First-principles data

| Formula | Symmetry | Method | Formation energy per atom [eV/atom] | experiment |
|---|---|---|---|---|
| L12 YPd3 | - | PBE | -0.9 | formation enthalpy = -316 kJ/mol, or -0.819 eV per atom (give or take 0.067, by direct synthesis calorimetry) |
| Co4 Na7 O12 | C2, No. 5 | r2SCAN | -1.4 | - |
| Li3PtPb | R3m | r2SCAN | -0.5 | - |
| dimorphite (As4S3) | - | r2SCAN+D4 | -0.1 | - |
| Rb1 Ta1 Te3 | C222_1, No. 20 | r2SCAN | -0.7 | - |
| Mo1 Ti1 V1 | I4mm, No. 107 | PBE | -0.1 | - |
| C2 W1 Y1 | Pnma, No. 62 | r2SCAN | -0.4 | - |
| MgHgO2 | R-3m | r2SCAN | -1.7 | - |